Computed values

formula, space group, case, lab value, functional, remark, V/N [Å3/atom]
CdHgSSe, R3m, -, -, MACE-MPA-0 (machine-learned potential), -, 28.7
PtNi5, P-6m2, "(0001) biaxial strain, ε = -0.75%", -, HSEsol, doubtful, 11.8
K2Na2SSe, P4mm, -, -, MACE-MPA-0 (machine-learned potential), -, 28.0
CaGa3, Pm-3m, -, -, HSE06, -, 20.3
ZrS2Br2, C2/m, "(001) biaxial strain, ε = +1%", -, r2SCAN+D3(BJ)-ATM, -, 27.0
InGa3Al2P6, Pmm2, -, -, LDA, -, 20.8
ScCoAgZn, Imm2, -, -, PBEsol, -, 14.9
PbSi5, C2/m, -, -, optB88-vdW, -, 23.3
Cr2Ru5Ir, I4/mmm, -, -, r²SCAN, "not the ground state; doubtful: the cells may be in different spin or electronic states, so their differences needn't come from the stated change", 13.2
beryllium hydride, I-42d, uniaxially strained by -1.2% along [100], unstrained BeH2 (Ibam): volume 8.09 Å³/atom (diffraction), PET-OMAD-S+D3(BJ) (machine-learned potential), -, 7.0
KLi2As, R3m, -, -, PBEsol, -, 24.9
MgCd3S3Se, Cm, -, -, r²SCAN, -, 25.5